First-principles data

* Zr3Co8In (P3m1), Fe substituting for Co (site 2 of 4), 1 in 24: DFT (PBEsol) substitution energy E_sub 0.12 eV
* ordered MgIn0.5Ga0.5 (P4/mmm, #123): DFT (LDA) density of states N(E) averaged over approximately EF ± 0.4 eV 0.366 states/eV per atom
* PdAg5Sn2 (P3m1, #156), (11-20) surface, 7.7 Å film: hybrid DFT (HSE06) (remark: doubtful) density of states N(E) averaged over approximately EF ± 0.2 eV 0.279 states/eV per atom
* ordered Ga0.625Al0.375As0.75Sb0.25 (Pm, #6), selenium dopant on an antimony site (next to 1 Al and 3 Ga), 1 in 4: r²SCAN+D3(BJ)-ATM (remark: doubtful) substitution energy E_sub -0.07 eV
* FeNi5 (P4/mmm, #123), (110) surface, 10.4 Å film: DFT (r2SCAN) workfunction 4.80 eV
* Ti2Ta2Zn (Fmmm, #69), (010) surface, 8.7 Å film: DFT (LDA) workfunction 3.99 eV
* V3Te2 (I4/mmm, #139): r²SCAN+D3(BJ) cell parameter a 3.271 Å, cell length c 17.68 Å, density 7.164 g cm⁻³, average nearest-neighbor distance 2.661 Å, mean interlayer distance 8.840 Å
* Nb3Ni (Pm-3n, #223), neutral niobium antisite on the nickel site, 32-atom cell: hybrid DFT (HSE06) density of states N(E) averaged over approximately EF ± 0.4 eV 0.758 states/eV per atom
* AgCNS (Pnnm): DD-r²SCANH theoretical widest gap in the density of states around EF 4.685 eV, theoretical gap between the highest occupied and lowest unoccupied levels 4.685 eV [measured: AgCNS (C2/c): band gap 3.4 eV (powder, nanostructure, diffuse reflectance)]
* Ba2LaTaO6 (R-3, #148), lutetium dopant on a tantalum site, 1 in 4: DFT (PBEsol) (remark: doubtful) substitution energy E_sub 4.04 eV
* CuCdAlS3 (Cm, #8), (010) surface, 5.7 Å film: BEEF-vdW electron affinity (EA) 4.11 eV
* VO2 (P-1), (100) surface, 13.8 Å film: hybrid DFT (HSE06) electron affinity (EA) 3.66 eV
* Mo5Al3 (C2/c, #15), chromium dopant on a molybdenum site (14-fold site), 1 in 20: DFT (PBEsol) density of states N(E) averaged over approximately EF ± 0.4 eV 0.628 states/eV per atom
* Sc3AsTe (P21/m, #11): r²SCAN+rVV10 atomic volume 22.4 Å3/atom
* infinite-layer CaCuO2, potassium dopant on a calcium site, 1 in 8: TM density of states N(E) averaged over approximately EF ± 0.4 eV 0.228 states/eV per atom
* Ba2AuO4 (I4/mmm, #139), (001) surface, 6.4 Å film: DFT (PBEsol) workfunction 3.25 eV